Simulation summary

Within PBEsol, Cr<sub>4</sub>CoNiB<sub>4</sub> (Pmmm, no. 47) (-2% biaxial strain in the (100) plane) is found to have a volume of 8 A^3/atom.
Within OFR2, Ni3Al (I4/mmm) is found to have a volume of 11 A^3/atom.
Within PET-OMat-S (machine-learned potential), MnCoZn<sub>2</sub> (I4/mmm, no. 139) (at 6 GPa) is found to have a volume of 12 A^3/atom.
Within PET-OMat-S (machine-learned potential), Mg4Ag2Au4InGa (P2/m) is found to have a volume of 18 A^3/atom.
As<sub>2</sub>SSe<sub>2</sub> (R-3m, no. 166) was studied in LDA, where its volume equals 21 A^3/atom.
Within AM05, Cd<sub>2</sub>ZnSe<sub>2</sub>Te (I-4m2, no. 119) is found to have a volume of 28 A^3/atom.
Within vdW-DF2, Pb<sub>5</sub>Se<sub>6</sub> (R-3m, no. 166) is found to have a volume of 33 A^3/atom.
Within r2SCAN, Pd<sub>4</sub>Ni (I4/mmm, no. 139) is found to have a volume of 14 A^3/atom.
Within PET-MAD-S 1.6 (machine-learned potential), Li<sub>2</sub>SrNb<sub>2</sub>O<sub>7</sub> (I4/mmm, no. 139) (+1% biaxial strain in the (001) plane) is found to have a volume of 12 A^3/atom. Experimentally, unstrained Li2SrNb2O7 (I4/mmm) has a volume of 11.76 Å³/atom (diffraction).
Within EAM (force field), Ti<sub>4</sub>AgAl<sub>5</sub> (P4/mmm, no. 123) is found to have a volume of 17 A^3/atom.
Within r2SCAN, hexagonal-diamond Ge (P63/mmc) (+3% biaxial strain in the (11-20) plane) is found to have a volume of 24 A^3/atom. When unstrained Ge (Fd-3m) is measured, the volume is 22.63 Å³/atom (diffraction).
Ag<sub>2</sub>Bi<sub>2</sub>ZrO<sub>4</sub>Se<sub>2</sub> (I4/mmm, no. 139) (-1.5% biaxial strain in the (001) plane) was studied in PET-OMAD-S (machine-learned potential), where its volume equals 16 A^3/atom.